Benchmark for Y5Bi3 (Pnma)

Volume
- calculated, r2SCAN: 29.66 Å³/atom
- calculated, r²SCAN+rVV10: 29.25 Å³/atom
- expt.: 28.87 Å³/atom (diffraction)